1. Pb$_{4}$SSe$_{2}$Te (Cmmm): DFT-r2SCAN elastic Debye temperature 202.7 K
2. Zr3O2S (P63/mmc), on the lattice of Zr3C2S: OFR2 density of states within about 0.4 eV of the Fermi level 0.574 states/eV per atom
3. W2MoSi6 (Fmmm): DFT-r2SCAN theoretical band gap 0.00 eV
4. HfSi5C6 (R3), +3% biaxial strain in the (0001) plane: evGW@r2SCAN theoretical band gap 2.21 eV
5. Cu2ZnSnSeTe3 (Cm): DFT-r2SCAN volume 27.2 Å³ per atom
6. RbAsTe$_{2}$ (R3m): DD-r2SCANH theoretical smallest direct gap 1.545 eV
7. In$_{4}$TeSe$_{2}$S (Pm): MACE-MPA-0+D3(BJ) (machine-learned potential) volume 30.8 Å³ per atom
8. NbPt$_{2}$ (Immm), (001)-plane biaxial strain: -0.8%: r2SCAN+SOC volume 15.6 Å³ per atom [expt.: unstrained NbPt2 (Immm): volume 15.60 Å³/atom (diffraction)]
9. Cd$_{2}$Zn$_{2}$SeTe$_{3}$ (R3m): optB86b-vdW (remark: doubtful: it includes the strain energy of another functional's geometry) energy of formation -0.42 eV per atom
10. InPO$_{2}$S$_{2}$ (P1): DFT-HSE06 volume 22.1 Å³ per atom
11. AuInPd$_{2}$ (P4mm): DFT-HSE06 energy of formation -0.41 eV per atom
12. chalcopyrite silver aluminum sulfide, (001)-plane biaxial strain: +1.2%: DFT-HSE06 volume 21.5 Å³ per atom [expt.: unstrained AgAlS2 (I-42d): volume 20.80 Å³/atom (diffraction)]